Simulation summary

r2SCAN+rVV10 run on FeSi [Pm-3m], (110) surface, 13.5 Å film finished: average DOS within approximately ±0.2 eV of the Fermi level = 0.282 states/eV per atom
GGA-PBEsol run on α-cristobalite GeO2 [P41212] finished: cell volume per atom = 14.9 Å³ per atom; vs measured: GeO2 (P42/mnm): volume 9.22 Å³/atom (diffraction)
r²SCAN run on BaAg3Te3 [R-3], Se substituting for Te, 1 in 12 finished: cell length a = 7.958 angstrom, unit-cell edge length c = 24.18 angstrom, average nearest-neighbor distance at the 4-coordinate dopant site = 2.730 angstrom, relative change in volume per atom = -1.275 %
HSE06+D3(BJ) run on ordered In0.75Ga0.25Se0.5S0.5 [P3m1, trigonal], neutral In vacancy (V_In) (site 2 of 6), 48-atom supercell finished: calculated widest band gap in the vicinity of the Fermi level = 0.892 eV, calculated ε(lowest unoccupied) − ε(highest occupied) = 0.000 eV, highest spin moment of any atom = 0.254 μB
GGA-PBEsol run on Fe7PtNi6 [P4/mmm, tetragonal], Co on the Fe site (Co_Fe) (site 1 of 4), 14.3% Co substitution finished: cell length a = 2.519 angstrom, unit-cell edge length c = 24.65 angstrom, average nearest-neighbor distance at the 12-coordinate dopant site = 2.535 angstrom, relative change in volume per atom = -0.468 %
r²SCAN run on CaRh3Sn2 [P6mm, hexagonal], Sr on the Ca site (Sr_Ca), 1-in-6 replacement finished: cell length a = 5.803 angstrom, unit-cell edge length c = 4.114 angstrom, average nearest-neighbor distance at the 6-coordinate dopant site = 3.154 angstrom, relative change in volume per atom = 0.426 %
r²SCAN run on Ir7Si [Fm-3m, cubic], neutral interstitial B atom (B_i), 32-atom supercell finished: max. displacement of host atoms = 0.582 angstrom
SevenNet-l3i5 (machine-learned potential) run on iridium monosilicide (IrSi) [P21/c, monoclinic], (010)-oriented surface, d_slab = 15.9 Å finished: surface formation energy = 1.33 J/m^2
HSEsol run on Ba2Pd6CuP [R-3m], (11-20) surface, 10.2 Å film (remark: doubtful: it includes the strain energy of another functional's geometry) finished: surface formation energy = 0.94 J/m^2
LDA run on Mg3Rh2PdIn3 [P-62m], Ag substituting for Rh, 1 in 6 finished: average DOS within approximately ±0.4 eV of the Fermi level = 0.435 states/eV per atom
HSE06+D3 run on TlOCl [Pmmn], sheet, 3 layers finished: calculated minimum direct band gap = 2.450 eV
GGA-PBEsol run on PbSn4Te5 [C2/m, monoclinic], Sb on the Sn site (Sb_Sn) (site 2 of 2), 1-in-12 replacement finished: cell length a = 7.653 angstrom, length of lattice vector b = 4.398 angstrom, unit-cell edge length c = 18.82 angstrom, average nearest-neighbor distance at the 6-coordinate dopant site = 3.099 angstrom, relative change in volume per atom = -0.441 %
HSE run on Pd6CuZn2 [Fmmm, orthorhombic], neutral Zn vacancy (V_Zn), pure-element reservoirs, 27-atom supercell (remark: doubtful: it includes the strain energy of another functional's geometry) finished: formation enthalpy = 2.86 eV
BEEF-vdW run on manganese fluorotitanate (MnTiF6) [Fm-3m, cubic], O on the F site (O_F), 1-in-24 replacement finished: net spin magnetic moment per cell = 19 μB, highest spin moment of any atom = 4.577 μB
DSH run on bixbyite yttrium sesquioxide finished: calculated widest band gap in the vicinity of the Fermi level = 7.099 eV, calculated ε(lowest unoccupied) − ε(highest occupied) = 7.099 eV; vs measured: band gap 5.5 eV
HSE run on MnNi5 [P-62m, hexagonal], (10-10)-oriented surface, d_slab = 7.4 Å (remark: doubtful) finished: WF = 4.18 eV
AM05 run on Cu3SbTe4 [Fmm2] finished: average DOS within approximately ±0.4 eV of the Fermi level = 0.387 states/eV per atom
r²SCAN run on Ag2Pd3Sn [C2/m, monoclinic], (010)-oriented surface, d_slab = 4.2 Å finished: average DOS within approximately ±0.2 eV of the Fermi level = 0.502 states/eV per atom
r²SCAN run on Cu2Ge [P4/nmm], neutral Cu-on-Ge antisite, 24-atom cell, Cu-rich finished: formation enthalpy = 0.83 eV
GGA-PBEsol run on LaPt2Si2 [Fmmm, orthorhombic] finished: cell volume per atom = 17.9 Å³ per atom
HSE run on CoNiCu3 [I4mm, tetragonal], (110)-oriented surface, d_slab = 3.5 Å finished: calculated E_g = 0.00 eV
HSE03 run on Ra2SrPtO6 [Fm-3m], (110) surface, 6.1 Å film (remark: doubtful) finished: electron affinity χ = 4.06 eV
GGA-PBEsol run on AcScTeO6 [P312, trigonal], neutral O vacancy (V_O), pure-element reservoirs, 27-atom supercell finished: formation enthalpy = 3.12 eV
r2SCAN+rVV10 run on Na2CdPbO4 [P2/m], Al substituting for Pb, 1 in 4 finished: calculated widest band gap in the vicinity of the Fermi level = 1.267 eV, calculated ε(lowest unoccupied) − ε(highest occupied) = 0.000 eV
AM05 run on cerium(III) nitride (CeN) [Fm-3m, cubic] finished: average DOS within approximately ±0.4 eV of the Fermi level = 1.679 states/eV per atom
LDA run on CaSb2S4 [P1, triclinic], neutral S vacancy (V_S) (site 5 of 8), pure-element reservoirs, 28-atom supercell (remark: doubtful: it includes the strain energy of another functional's geometry) finished: formation enthalpy = 1.36 eV
HSE run on ordered Cd0.75Zn0.25S0.25Te0.75 [R3m, rhombohedral], (11-20)-oriented surface, d_slab = 4.4 Å finished: electron affinity χ = 3.15 eV
PET-OMat-S (machine-learned potential) run on GdCuGe [P63/mmc], (11-20) surface, 6.3 Å film finished: surface formation energy = 1.43 J/m^2
GGA-PBEsol run on ZrFeSb [P63mc, hexagonal], (11-20)-oriented surface, d_slab = 8.6 Å (remark: doubtful) finished: highest spin moment of any atom = 2.168 μB
HLE17 run on delafossite ScCuO2 [R-3m], Pb substituting for Sc, 1 in 13 finished: net spin magnetic moment per cell = 0.955 μB, highest spin moment of any atom = 0.178 μB
GGA-PBEsol run on Ti5Sb [Cmmm, orthorhombic], (100)-oriented surface, d_slab = 12.0 Å finished: surface formation energy = 1.75 J/m^2
r²SCAN run on WVO4 [Pmn21, orthorhombic], (010)-oriented surface, d_slab = 9.4 Å finished: calculated E_g = 0.00 eV